WPd3 in I4/mmm, at 5 GPa | DFT-r2SCAN | lowest optical-branch frequency at the BZ center (negative for an imaginary mode) 126.8 cm^-1
α-V2O5 in Pmmn, No. 59 | DFT-r2SCAN | lowest optical-branch frequency at the BZ center (negative for an imaginary mode) 65.89 cm^-1
GaBAsSb in Pmm2, No. 25 | PET-OMAD-S (machine-learned potential) (remark: metallic, and in good metals electrons carry most of the heat; the lattice part leaves out scattering by electrons, so may be too high) | lowest optical-branch frequency at the BZ center (negative for an imaginary mode) 93.36 cm^-1 | κl,avg (300 K) 34.26 W m⁻¹ K⁻¹ | directionally averaged lattice thermal conductivity at 300 K without isotope scattering 35.47 W m⁻¹ K⁻¹
PdRu2W in P4/mmm, No. 123 | SevenNet-0 (machine-learned potential) | lowest optical-branch frequency at the BZ center (negative for an imaginary mode) 70.71 cm^-1
Nb3TaAs2P2 in Cm, No. 8, (001)-plane biaxial strain: -1.2% | DFT-r2SCAN | lowest optical-branch frequency at the BZ center (negative for an imaginary mode) 137.5 cm^-1
MgAgCaSi2 in I-4m2, No. 119 | HISS | lowest optical-branch frequency at the BZ center (negative for an imaginary mode) 116.9 cm^-1
In2NP in P3m1, at 0.5 GPa | DFT-PBEsol | lowest optical-branch frequency at the BZ center (negative for an imaginary mode) 30.02 cm^-1
Zr4Sn3HfC2 in Fmmm, No. 69 | DFT-r2SCAN | lowest optical-branch frequency at the BZ center (negative for an imaginary mode) -183.4 cm^-1
CuAgTi2 in P4mm, No. 99, at the lattice parameters of Hf2AgCu | DFT-PBEsol | lowest optical-branch frequency at the BZ center (negative for an imaginary mode) 109.4 cm^-1
ordered InAs0.8Sb0.2 in R3m, No. 160 | DFT-r2SCAN | lowest optical-branch frequency at the BZ center (negative for an imaginary mode) 28.84 cm^-1
BaMg2PtSi in I4mm | PET-OMAD-S (machine-learned potential) | lowest optical-branch frequency at the BZ center (negative for an imaginary mode) 83.94 cm^-1
wurtz-stannite Cu2MgSiS4, (010)-plane biaxial strain: -2.4% | DFT-r2SCAN | lowest optical-branch frequency at the BZ center (negative for an imaginary mode) 57.61 cm^-1 | mean high-frequency relative permittivity 6.083 | static refractive index n(0) averaged over directions 2.466
ZnPt5 in P4/mmm, No. 123 | PET-OMat-S (machine-learned potential) | lowest optical-branch frequency at the BZ center (negative for an imaginary mode) 47.97 cm^-1
NiRhMo2 in Pmmm, No. 47 | BEEF-vdW | lowest optical-branch frequency at the BZ center (negative for an imaginary mode) 124.2 cm^-1
tetragonal LaVO4 in I41/amd | DFT-r2SCAN | lowest optical-branch frequency at the BZ center (negative for an imaginary mode) 83.92 cm^-1 | mean high-frequency relative permittivity 3.914 | static refractive index n(0) averaged over directions 1.978 | birefringence n∥ − n⊥ relative to the optic axis 0.206
anatase TiO2 in I41/amd, -0.8% biaxial strain in the (001) plane | DFT-PBEsol | lowest optical-branch frequency at the BZ center (negative for an imaginary mode) 152.7 cm^-1 | κl,avg (300 K) 9.504 W m⁻¹ K⁻¹ | κL perpendicular to c at 300 K 11.40 W m⁻¹ K⁻¹ | lattice thermal conductivity κL along c at 300 K 5.707 W m⁻¹ K⁻¹ | directionally averaged lattice thermal conductivity at 300 K without isotope scattering 9.535 W m⁻¹ K⁻¹ [experiment: TiO2 (I41/amd): thermal conductivity 13.9 W/(m K) (film, 345 nm, in the basal plane, 295 K, beam-offset time-domain thermoreflectance), thermal conductivity 4.3 W/(m K) (film, 345 nm, along c, 295 K, time-domain thermoreflectance); TiO2 (anatase, I41/amd): thermal conductivity 5.7 W/(m K) (300 nm polycrystalline sputtered film, through-thickness, electrical conductivity below 3 S/m, pulsed light heating thermoreflectance)]